Q: What does PBE give for cubic ordered Sr0.25Ca0.75 (Pm-3m, cubic)?
A: The volume is 45.2 Å³ per atom.

Task: estimate the r2SCAN+rVV10 result for rhombohedral GeIn2Te4 (R-3m, rhombohedral).
Answer: volume 30.2 Å³ per atom

Q: What does PET-MAD-S 1.6 (machine-learned potential) give for cubic Y3Th (Pm-3m, cubic)?
A: The volume is 32.5 Å³ per atom.

Task: estimate the PBEsol result for cubic EuTe (Fm-3m, cubic).
Answer: volume 32.4 Å³ per atom
Measurements on it find a volume of 35.68 Å³/atom (diffraction).

Q: What does SevenNet-l3i5 (machine-learned potential) give for fluorite-type PtAl2 (Fm-3m, cubic)?
A: The volume is 17.5 Å³ per atom.
In experiments on it, the volume is 17.20 Å³/atom (diffraction).

Task: estimate the PBEsol result for Ti2NbVO8 (Cmm2).
Answer: volume 10.6 Å³ per atom

Q: What does MACE-MPA-0+D3(BJ) (machine-learned potential) give for MgGeO3 (C2/m)?
A: The volume is 11.1 Å³ per atom.
Experimentally, MgGeO3 (C2/c) has a volume of 10.88 Å³/atom (293 K, diffraction).

Q: What does r2SCAN give for Ta2WNbMo2C3N3 (Cm)?
A: The volume is 10.5 Å³ per atom.